First-principles data

With DFT (r2SCAN), we obtain for Mn₂CaK₂Te₄ (Cm) a largest local spin magnetic moment μ_spin of 4.289 μ_B.
With HLE17, we obtain for post-perovskite MnGeO₃ (remark: not the ground state) a largest local spin magnetic moment μ_spin of 4.635 μ_B. In experiments on MnGeO3 (orthorhombic, Pbca), the ordered moment is 4.27 μB (for Mn, 1.1 K, Mn II site).
Calculations on Mn₂LaSiN (Cmcm) (+0.75% uniaxial strain along [100]) with DFT (PBEsol) yield a largest local spin magnetic moment μ_spin of 1.882 μ_B.
Calculations on SnCoO₃ (R3̄) (-3% uniaxial strain along [0001], other dimensions held) with DFT (r2SCAN) yield a largest local spin magnetic moment μ_spin of 2.687 μ_B, an energy difference ΔE with respect to the unstrained lattice of 8.154 meV per atom and a tension-positive uniaxial stress of -7.232 GPa.
Calculations on UNBr (P4/nmm) with vdW-DF2 yield a largest local spin magnetic moment μ_spin of 1.984 μ_B.
Calculations on GdAsO₄ (I4₁/a) (on the lattice of GdTaO4) with DFT (PBEsol) yield a largest local spin magnetic moment μ_spin of 6.897 μ_B.
With LDA+U, we obtain for MnScCl₅ (C2/c) (spins 90° spiral) (remark: doubtful: it relaxed to a cell whose proportions differ from the given one's by over 8%) a largest local spin magnetic moment μ_spin of 4.514 μ_B and an energy relative to the solution from a ferromagnetic initial guess of -1.549 meV per Mn atom.
With hybrid DFT (HSE06), we obtain for eta-Mn₃N₂ (spins alternating (100) planes) a largest local spin magnetic moment μ_spin of 4.018 μ_B. When Mn3N2 (I4/mmm) is measured, the ordered moment is 3.4 μB (for Mn, 11 K, neutron powder diffraction).